Task: estimate the PET-OMAD-S (machine-learned potential) result for CdAs2O6 (P-31m).
Answer: κl,avg (300 K) 9.649 W/(m K), lattice contribution to the thermal conductivity normal to the c axis at 300 K 11.75 W/(m K), κph ∥ c at 300 K 5.445 W/(m K) and average lattice thermal conductivity of the isotopically pure crystal at 300 K 9.769 W/(m K)

Q: What does MACE-MPA-0 (machine-learned potential) give for β1-Ni3Si?
A: The atomic volume is 11 Å³/atom.

Q: What does PET-OMAD-S (machine-learned potential) give for zinc-blende CdTe (F-43m) (+3% biaxial strain in the (001) plane, other dimensions held)?
A: The E_strained − E_unstrained is 15.57 meV per atom and the half-trace of the in-plane stress tensor (compression negative) is 2.250 GPa.

Task: estimate the r²SCAN result for KNa2CuO2 (I4mm) (pressure: 8 GPa).
Answer: atomic volume 14 Å³/atom

Task: estimate the optB88-vdW result for InAl2N3 (I-4m2) (-1.5% biaxial strain in the (001) plane).
Answer: atomic volume 12 Å³/atom

Q: What does r²SCAN give for rock-salt TiC (biaxial ε∥ = -0.8%, (110) plane)?
A: The atomic volume is 10 Å³/atom.
When unstrained TiC (Fm-3m) is measured, the volume is 10.13 Å³/atom (diffraction).

Q: What does PET-MAD-S 1.6 (machine-learned potential) give for Nb2HfC (P63/mmc)?
A: The B0 is 158 GPa.

Q: What does HSEsol give for CaBe2P2 (P-3m1)?
A: The calculated Eg (direct) is 2.127 eV.

Task: estimate the PBE result for rock-salt LiF.
Answer: isotropic shear modulus μ (Hill approximation) 48.75 GPa, Hill-averaged Young's modulus 118.6 GPa, C11 116.3 GPa, C12 46.56 GPa and C44 61.05 GPa
Measurements on it find a shear modulus of 49.1 GPa (298 K, ultrasonic pulse superposition), a Young's modulus of 116 GPa (cubic, polycrystal, 293 K), a C11 of 113.97 GPa (NaCl type, single crystal, 298 K, adiabatic), a C12 of 42 GPa (single crystal, 300 K) and a C44 of 63.5 GPa (NaCl structure, single crystal, 298 K, adiabatic, ultrasonic).

Task: estimate the PET-OMAD-S (machine-learned potential) result for Mg2AgAu (P4/mmm).
Answer: B0 77 GPa

Task: estimate the PBEsol result for rock-salt TiN.
Answer: B0 300 GPa
As measured, it has a bulk modulus of 318 GPa (rock-salt).

Q: What does r²SCAN give for epsilon-ZrH2 (I4/mmm) (uniaxial strain ∥ [100]: -2.4%)?
A: The atomic volume is 9 Å³/atom.
Experimentally, unstrained ZrH2 (I4/mmm) has a volume of 9.13 Å³/atom (diffraction).

Q: What does PBE give for BaCu2S2 (I4/mmm) (-3% biaxial strain in the (001) plane)?
A: The E_strained − E_unstrained is 14.03 meV per atom and the half-trace of the in-plane stress tensor (compression negative) is -3.970 GPa.

Task: estimate the PBEsol result for TiCu2Pt (Fm-3m).
Answer: DOS within ~0.2 eV of EF 1.117 states/eV per atom and mean Fermi velocity ⟨vF⟩ 2.871 10⁵ m/s

Task: estimate the optB86b-vdW result for ZnTe (F-43m) (biaxial ε∥ = -3.6%, (001) plane).
Answer: electron effective mass 0.08 m₀
In experiments on unstrained ZnTe (cubic, F-43m), the electron mass is 0.122 m_e.

Q: What does WC give for ordered Mg0.5Zn0.5S0.5Se0.5 (P3m1) (biaxial ε∥ = -0.5%, (0001) plane)?
A: The E_strained − E_unstrained is 0.336 meV per atom and the half-trace of the in-plane stress tensor (compression negative) is -0.485 GPa.

Q: What does PBEsol give for ordered CuAl0.5In0.5Te2 (I-4) (remark: doubtful: differences from other cells or methods may come from unequal k-meshes, smearings or other settings)?
A: The mean coefficient of linear thermal expansion at T = 300 K is 6.868 ppm/°C and the thermodynamic Grüneisen parameter γth at 300 K is 0.796.

Task: estimate the PBEsol result for NiAs-type PtSb (P6_3/mmc).
Answer: room-temperature resistivity 17 micro-ohm cm

Task: estimate the PBE result for ordered Ge0.25Si0.75 (P3m1) (biaxial ε∥ = -3%, (0001) plane).
Answer: calculated Eg (direct) 0.973 eV

Q: What does PBEsol give for RuIrAgTi (P3m1)?
A: The enthalpy of formation is 0.1 eV atom⁻¹.

Q: What does r²SCAN give for LaCu2 (P6/mmm) (+1.6% uniaxial strain along [0001])?
A: The DOS within ~0.2 eV of EF is 0.589 states/eV per atom, the mean Fermi velocity ⟨vF⟩ is 5.639 10⁵ m/s, the Drude ħω_p (rms average over x, y and z) is 5.226 eV, the basal-plane Drude plasma energy ħω_p is 5.612 eV, the unscreened plasma frequency along c is 4.352 eV and the (ρλ)_avg over directions is 11.40 10⁻¹⁶ Ω m².

Q: What does r²SCAN give for AuCu3-type YIn3 (Pm-3m)?
A: The room-temperature resistivity is 13 micro-ohm cm.
As measured, it has a resistivity of 8 μΩ cm (single crystal, 295 K, four-wire resistance).

Task: estimate the r²SCAN result for TiSiO4 (F-43m).
Answer: electron effective mass 3.84 m₀

Task: estimate the rev-vdW-DF2 result for ordered Si0.5Ge0.25Sn0.25 (Pmm2) (biaxial ε∥ = +2.25%, (001) plane) (remark: without LO-TO splitting).
Answer: top zone-centre optical mode 408 cm⁻¹